First-principles data

Q: What does GGA-PBEsol give for LaPt3 (space group Pm-3m)?
A: The elastic modulus C44 is 71.74 GPa, the Poisson's ratio from the Hill-averaged bulk and shear moduli is 0.341, the aggregate compressional wave velocity VP is 3.901 km s⁻¹, the aggregate shear-wave velocity VS is 1.915 km s⁻¹ and the elastic Debye temperature θD is 243.9 K.

Q: What does r²SCAN give for In3Al3P5Sb (space group P3m1) (+1.5% biaxial strain in the (10-10) plane)?
A: The electronic density of states near the Fermi level (within about 0.4 eV) is 0.075 states/eV per atom, the strain-induced change in total energy is 4.474 meV/atom and the average in-plane normal stress (+ tensile, − compressive) is 1.993 GPa.

Task: estimate the HSE result for Mo₅W₄Al (space group P4/mmm).
Answer: electronic density of states near the Fermi level (within about 0.2 eV) 0.557 states/eV per atom, G_VRH 111.3 GPa, aggregate Young's modulus Y (VRH) 293.4 GPa, elastic modulus C11 486.7 GPa, elastic modulus C12 168.2 GPa and elastic modulus C13 184.1 GPa

Q: What does rVV10 give for CAl4F6O (space group R3m)?
A: The mean atomic volume is 18.6 Å³/atom.

Q: What does DFT-LDA give for Heusler Co₂FeSi?
A: The electronic density of states near the Fermi level (within about 0.4 eV) is 1.187 states/eV per atom, the spin polarisation of the electronic states near the Fermi level is -67.81 % and the maximum spin magnetic moment on a single atom is 2.591 μ_B.
Experimentally, Co2FeSi (Fm-3m) has an ordered moment of 2.6 μB (L2_1 full Heusler, for Fe, 300 K, XMCD at L2).

Q: What does r²SCAN give for CrRhPtPd (space group P4mm) (under biaxial strain of +3% in the (100) plane, other dimensions fixed)?
A: The average nearest-neighbor distance is 2.692 angstrom, the shortest Pd nearest-neighbour distance is 2.714 angstrom and the maximum first-shell Pd–neighbour separation r_max is 2.913 angstrom.

Q: What does HSE03 give for TaS2 (space group R-3m) (-3% uniaxial strain along [11-20])?
A: The electronic density of states near the Fermi level (within about 0.2 eV) is 0.419 states/eV per atom and the avg. Fermi velocity vF is 6.249 10⁵ m/s.

Q: What does PBEsol+DMFT give for ReNiSn (space group F4̄3m) (constrained to the MnNiSn lattice)?
A: The long-time d-shell moment in the paramagnet (maximum over sites) is 0.116 μ_B, the maximum instantaneous local moment of a d shell is 1.018 μ_B and the quasiparticle mass enhancement is 1.079.